* CsNaCrF6 (F-43m): r²SCAN+U calculated energy band gap 1.2 eV
* CsLuHfO4 (No. 13): HSE06 hybrid DFT calculated energy band gap 5.0 eV
* Na5In2Te6 (No. 36): HSE06 hybrid DFT calculated energy band gap 1.7 eV
* LiLuO2 (P21/m): HSE06 hybrid DFT calculated energy band gap 5.9 eV
* SrCdO2 (No. 166): r²SCANh calculated energy band gap 3.1 eV
* LiLuGe2O6 (No. 146): HSE06 hybrid DFT calculated energy band gap 6.1 eV
* Bi2AuO4Br (No. 140): r²SCAN+rVV10 calculated energy band gap 1.2 eV
* Sc4Ir7Ge6 (No. 229): r2SCAN meta-GGA calculated energy band gap 0.0 eV
* Sb3AsS6 (Pmc21): HSE06 hybrid DFT calculated energy band gap 1.4 eV
* KMnOF3 (Pmmm): r²SCAN+U calculated energy band gap 0.8 eV
* ZrFe4Ga4Al4 (No. 139): r2SCAN meta-GGA calculated energy band gap 0.0 eV
* LiRhPb (No. 62): r2SCAN meta-GGA calculated energy band gap 0.0 eV
* Sr2ZrGeO6 (I4/m): r2SCAN meta-GGA calculated energy band gap 4.9 eV
* Cs2PbCuCl6 (No. 139): r²SCAN+rVV10 calculated energy band gap 0.0 eV
* CeRu2Si2 (I4/mmm): GGA-PBE calculated energy band gap 0.0 eV [measured: band gap 0 eV (a metal, no gap)]
* Th4Ni3Pt (No. 38): r2SCAN meta-GGA calculated energy band gap 0.0 eV
* RbSnF3 (No. 11): rev-vdW-DF2 calculated energy band gap 3.5 eV
* Hf7Ti3O20 (No. 2): HSE06 hybrid DFT calculated energy band gap 4.6 eV
* Ag5SbSe4 (No. 36): r²SCAN+rVV10 calculated energy band gap 0.5 eV
* BiSiTe3 (No. 162): HSE06 hybrid DFT calculated energy band gap 1.2 eV [measured: BiSiTe3 (R-3): band gap 0.25 eV (infrared absorption edge)]
* KLiMoO4 (No. 198): an optimally tuned hybrid with spin-orbit coupling calculated energy band gap 7.8 eV
* Rb6(O2)Br4 (C2/c): DD-r²SCANH with spin-orbit coupling calculated energy band gap 5.2 eV
* KSrRu4As4 (No. 123): r2SCAN meta-GGA calculated energy band gap 0.0 eV
* Na2YCuSe3 (No. 194): HSE06 hybrid DFT calculated energy band gap 1.4 eV